DFT results

Compound & Space group & System & Theory & Remark & Result & expt. \\
\hline
GeSb2Te4 (GST124) & R3m & Mo_Ge center, 1 in every 4 substituted & DFT (LDA) & doubtful: the moment doesn't fit the electron count, so bands are partly filled on this k-mesh & net spin magnetization integrated over the cell 2.239 μ_B; largest local magnetic moment (spin contribution) 2.049 μ_B & - \\
(001) ScGe3 surface & Cmcm & slab thickness = 7.6 Å & DFT-r2SCAN & - & N(E) within ~0.2 eV of EF 0.352 states/eV per atom & - \\
MgCu2O3 & Pmmn & - & DFT-HSE06 & - & N(E) within ~0.4 eV of EF 0.232 states/eV per atom & - \\
(110) VNb2Ti surface & F-43m & slab thickness = 9.0 Å & DFT-PBEsol & - & surface energy per unit area 2.21 J m⁻² & - \\
(11-20) Ga2Cu2MgSr surface & P-3m1 & slab thickness = 8.5 Å & SG4 & - & electron work function 3.57 eV & - \\
In5TiZr4 & P4/mmm & - & BEEF-vdW & - & N(E) within ~0.2 eV of EF 0.727 states/eV per atom & - \\
GaAl3N2P2 & Cm & S substituting for N (next to 3 Al and 1 Ga), 1 in 8 & WC & doubtful: it includes the strain energy of another functional's geometry & substitution energy -0.06 eV & - \\
PdPt5Ge2Si & Cm & Pt_Ge^{0} center, 27-atom supercell, elemental reference states & N12 & doubtful: it includes the strain energy of another functional's geometry & defect formation energy 2.29 eV & - \\
SnAg2InBi & P3m1 & - & DFT-HSE06 & doubtful: it includes the strain energy of another functional's geometry & formation energy from the elements 0.06 eV per atom & - \\
Ti4CaSrBa2O12 & I4mm & - & DFT-HSE06 & doubtful: it includes the strain energy of another functional's geometry & mixing energy relative to BaSrTi2O6 and BaCaTi2O6 in the P4mm structure 0.392 meV/atom & - \\
CoBaF6 & R-3m & - & DFT-PBEsol & - & magnetic moment per atom 0.12 μB/atom & - \\
(100) ZnSr2PAs surface & P2_1/m & slab thickness = 21.1 Å & r2SCAN+rVV10 & - & surface energy per unit area 0.53 J m⁻² & - \\
MnFeAs & P-62m & (10-10) surface, 21.4 Å film & DFT-HSE06 & - & N(E) within ~0.2 eV of EF 0.289 states/eV per atom; electron spin polarization in an energy window around EF 14.62 %; largest local magnetic moment (spin contribution) 3.977 μ_B & - \\
ZnAl4As4Se & R3m & - & DFT (LDA) & doubtful: it includes the strain energy of another functional's geometry & formation energy from the elements -0.50 eV per atom & - \\
(10-11) Pd3S2 surface & R32 & slab thickness = 8.7 Å & r2SCAN+SOC & doubtful: it includes the strain energy of another functional's geometry & surface energy per unit area 0.61 J m⁻² & - \\
GaAuCa & - & (100)-oriented film, slab thickness of about 8 Å, indexed in the ordered cell, Ca atoms nearest the surface replaced with Ba & OFR2 & - & electron work function 2.09 eV & - \\
CoCuAl & P21/m & - & AM05 & - & N(E) within ~0.4 eV of EF 0.881 states/eV per atom; electron spin polarization in an energy window around EF -57.10 %; largest local magnetic moment (spin contribution) 1.317 μ_B & - \\
(11-20) HfPo surface & P6_3/mmc & slab thickness = 3.7 Å & DFT-HSE06 & - & N(E) within ~0.4 eV of EF 0.996 states/eV per atom & - \\
scheelite-type calcium molybdate & I4_1/a & Ge_O center, 1 in every 16 substituted & DFT-HSE06 & - & calculated maximum gap around the Fermi energy 2.099 eV; calculated energy of the lowest unoccupied state relative to the highest occupied state 1.432 eV & undoped CaMoO4 (I41/a): band gap = 3.87 eV (powder, optical band gap) \\
PdP2S6 & C2 & two-dimensional crystal, 3L & DFT-r2SCAN & - & VBM depth below vacuum 6.36 eV & - \\
Ga2Cu2NiPdZr2 & P-4m2 & V_Cu^{0} center (8-fold site), calculated in a cell of 32 atoms & DFT-r2SCAN & - & N(E) within ~0.4 eV of EF 0.434 states/eV per atom & - \\
SnNiZr4 & P4/mcc & Pb_Sn center, 1 in every 4 substituted & DFT (LDA) & doubtful: it includes the strain energy of another functional's geometry & substitution energy 0.83 eV & - \\
Sn2Pb8Se5Te5 & P1 & Cl_Te center (site 2 of 5), 1 in every 10 substituted & DFT-r2SCAN & doubtful: it includes the strain energy of another functional's geometry & substitution energy -0.48 eV & - \\
HgAg2SiS4 & I-42m & In_Hg center, 1 in every 4 substituted & DFT-HSE06 & doubtful & calculated maximum gap around the Fermi energy 0.930 eV; net spin magnetization integrated over the cell 0.250 μ_B; largest local magnetic moment (spin contribution) 0.080 μ_B & - \\
rutile-type silica & - & - & DFT-PBEsol & - & formation energy from the elements -2.73 eV per atom & formation enthalpy = -874.4 kJ/mol (stishovite, 298 K) \\
PdRb2Cl4F2 & C2/m & Cu_Pd center, 1 in every 4 substituted & RS-DDH & - & calculated energy of the lowest unoccupied state relative to the highest occupied state 1.818 eV; net spin magnetization integrated over the cell 1 μ_B; largest local magnetic moment (spin contribution) 0.686 μ_B & - \\
SnPdSe3 & - & two-dimensional crystal & DFT-HSE06 & doubtful: the average over energy may be far from the value at the Fermi level itself, and can even change the other way & N(E) within ~0.4 eV of EF 0.315 states/eV per atom & - \\
Pd6NiCu & C2/m & neutral Pd-on-Cu antisite, 32-atom cell & DFT-r2SCAN & - & N(E) within ~0.4 eV of EF 1.074 states/eV per atom; electron spin polarization in an energy window around EF -34.45 %; net spin magnetization integrated over the cell 11.32 μ_B; largest local magnetic moment (spin contribution) 1.216 μ_B & - \\
CoPtNi2Al4 & P4mm & - & DFT-HSE06 & - & calculated bandgap energy 0.00 eV & - \\
Al11NbTi4 & P4mm & Ta_Nb center, 1 in every 4 substituted & DFT-PBEsol & - & N(E) within ~0.4 eV of EF 0.435 states/eV per atom & - \\
In2IrO6 & Pnnm & F_i^{0} center, calculated in a cell of 36 atoms & DFT-r2SCAN & - & N(E) within ~0.4 eV of EF 0.491 states/eV per atom & - \\
(010) W2VSi6 surface & Immm & slab thickness = 3.9 Å & PET-OMat-S (machine-learned potential) & - & surface energy per unit area 2.23 J m⁻² & - \\